FeRu in Fd-3m, (001) surface, 7.3 Å film
functional: r²SCAN+rVV10
remark: not the ground state; doubtful
electronic DOS in a window of about ±0.2 eV centered on the Fermi energy: 1.264 states/eV per atom

BiSbSe2Te in R3m, I substituting for Te, 1 in 7
functional: r²SCAN+D3(BJ)
cell parameter a: 4.220 Å
unit-cell edge length c: 29.52 Å
average bond length at the dopant site (3 nearest neighbors): 3.207 Å
atomic volume change ΔΩ/Ω0: 1.586 %

GaLiNa2As2 in Cmce, No. 64, (110) surface, 13.9 Å film
functional: HSE06@PBE
CBM depth below vacuum: 3.16 eV

moissanite-6H (carborundum), neutral O in an interstitial position, 48-atom cell
functional: HSE06@PBE
theoretical largest eigenvalue gap in the neighborhood of the Fermi level: 2.482 eV
theoretical HOMO-LUMO energy gap ΔEHL: 2.482 eV
lab value: undoped SiC (6H, P63mc): band gap 2.9 eV (298 K)

MgV2O6 in C2/m
functional: DFT (PBEsol)
cell volume per atom: 13.2 Å^3/atom
lab value: volume 11.28 Å³/atom (diffraction)

SnGeSTe in R3m, (11-20) surface, 8.3 Å film
functional: DFT (PBEsol)
ionization potential: 4.70 eV

CdMg2C3N6 in C2/m, No. 12
functional: DFT (PBEsol)
mean clamped-ion dielectric constant: 3.825
zero-frequency electronic refractive index (directional average): 1.956

D022 titanium trialuminide in I4/mmm, No. 139, (100) surface, 5.7 Å film
functional: DFT (PBEsol)
E_surf: 1.99 J m-2

Ga2SeS in P63mc, sheet, 1 layer
functional: r²SCAN+D3(BJ)
remark: doubtful
ionization potential: 6.16 eV

GaAl2Sb3 in P3m1, (11-20) surface, 4.3 Å film
functional: hybrid DFT (HSE06)
theoretical Eg: 1.88 eV

Nb2SeS3Br4 in Cm, No. 8, 2D sheet, 2 layers
functional: HSE06@PBE
theoretical lowest direct bandgap: 2.175 eV

stannous oxide (SnO) in Pnma, No. 62, 2D sheet, 2 layers
functional: optB88-vdW
ionization potential: 5.29 eV
lab value: SnO (P4/nmm): ionisation energy 4.65 eV (film, p-type, measured in air, photoelectron spectroscopy in air)